Simulation summary

[DFT-PBE] Pb2TiSnO6 [I4mm], at 6 GPa: lattice constant a = 5.660 Å, lattice constant c = 8.054 Å, density = 8.714 g/cm³, mean distance to the nearest neighbour = 2.086 Å, shortest distance from O to its first shell of neighbours = 1.887 Å, longest distance from O to its first shell of neighbours = 2.054 Å
[EAM (force field)] FeCo6Pt [P4/mmm]: bulk modulus = 175 GPa
[PET-OMat-S (machine-learned potential)] Au3In2Sn [C2/m] (remark: without LO-TO splitting): highest zone-center phonon frequency = 147 cm-1
[r2SCAN+rVV10] 2H-WS2: bulk modulus = 62 GPa; vs experimental value: bulk modulus = 61 GPa
[DFT-PBEsol] cubic ZnTe [No. 216]: volume = 27.9 Å³/atom; vs experimental value: volume = 28.22 Å³/atom (diffraction)
[DFT-r2SCAN] rutile-type VF2: largest spin moment on one atom = 2.626 μB
[TPSS] rhombohedral ordered In0.5Ga0.5N [No. 160]: volume = 13.8 Å³/atom
[DFT-PBEsol] LiAgGa2S4 [I-42m], +2.4% biaxial strain in the (001) plane, other dimensions held: calculated smallest direct gap = 1.250 eV
[DFT (LDA)] hexagonal VCsI3 [No. 194], spin-polarized, FM: largest spin moment on one atom = 3.200 μB; vs experimental value: VCsI3 (CsNiCl3 type, P63/mmc): ordered moment = 1.6 μB (for V, extrapolated to 0 K)
[DFT-PBEsol] CoAgRu2 [P6/mmm]: net magnetic moment = 1.10 μB/atom
[WC] rhombohedral Bi2LiNaO6 [No. 146]: calculated band gap = 0.70 eV
[DFT-PBE] hexagonal Al6RuNi [No. 187]: density = 4.437 g/cm³, mean distance to the nearest neighbour = 2.491 Å, lattice constant a = 4.238 Å, lattice constant c = 7.740 Å, mean distance from the Ru site to its 11 nearest neighbours = 2.650 Å